Computed values

TaPtTe3 (P21/c)
functional: r2SCAN+rVV10
volume: 26 Å³/atom

Cu3MoO6 (P-1)
functional: r2SCAN
calculated least direct gap: 0.91 eV

Mn2AlSn3Si3 (Cmmm)
functional: r2SCAN
density: 5.88 g/cm³
energy above competing phases: 107 meV/atom
cohesive energy: 3.84 eV/atom
states at Fermi level: 0.38 per eV per atom

Cr2Ge (P-3m1)
functional: r2SCAN
calculated band gap: 0.0 eV

LiFeAs (P4/nmm)
functional: PBEsol
bulk modulus: 70 GPa
measured: bulk modulus 57.3 GPa (powder, X-ray diffraction in a helium-loaded diamond anvil cell)

BaPd2Si2 (I4/mmm)
functional: r2SCAN
bulk modulus: 55 GPa

SrN2 (I4/mmm)
functional: r2SCAN
largest atomic moment: 0.27 μB
magnetisation: 0.00 T
lead of parallel spins over the best other order: -65 meV per magnetic atom

MgRu2Se5 (P63/mmc)
functional: r2SCAN+rVV10
density: 6.42 g/cm³
energy above competing phases: 370 meV/atom
cohesive energy: 4.00 eV/atom
states at Fermi level: 0.26 per eV per atom